oxygen (O) (P4₂/mnm) (under 4 GPa pressure) was studied in PET-OMat-S+D3(BJ) (machine-learned potential) (remark: doubtful: it relaxed to a cell whose proportions differ from the given one's by over 8%), where its volume equals 13.5 Å³/atom.

C16H8Te3 (P212121) was studied in r²SCAN+rVV10, where its volume equals 13.4 Å³/atom.

Within rev-vdW-DF2, V₆WSi (Pm3̄) is found to have a volume of 13.4 Å³/atom.

Within vdW-DF2, Be₂Sn₂P₃Bi (C2) is found to have a volume of 24.1 Å³/atom.

Within DFT-PBEsol, PdNi₂InSb (P3m1) (+1% biaxial strain parallel to (0001)) is found to have a volume of 16.3 Å³/atom.

Within DFT-PBEsol, Sc₄BSb₂ (I4/mmm) (-2% biaxial strain parallel to (100)) is found to have a volume of 20.5 Å³/atom.

niobium monoxide (NbO) (Pm3̄m) (under uniaxial strain of -1.5% in the [111] direction) was studied in PET-OMAD-S (machine-learned potential), where its volume equals 12.2 Å³/atom. In experiments on unstrained NbO (Pm-3m), the volume is 12.44 Å³/atom (diffraction).

PtCuPTe₂ (Cmc2₁) (-2% biaxial strain parallel to (100)) was studied in DFT-r2SCAN, where its volume equals 21.1 Å³/atom.

Within PET-OMat-S (machine-learned potential), FePt₅ (Cmmm) is found to have a volume of 15.1 Å³/atom.

CaMgTi₄O₁₀ (Amm2) (under uniaxial strain of -1% in the [001] direction) was studied in DFT-PBEsol, where its volume equals 13.7 Å³/atom.

Within PET-OMat-S (machine-learned potential), Fe₂Co₃PdNi₂ (Cmmm) is found to have a volume of 11.7 Å³/atom.

Within DFT-HSE06, Rb2InBiI6 (R3) is found to have a volume of 49.7 Å³/atom.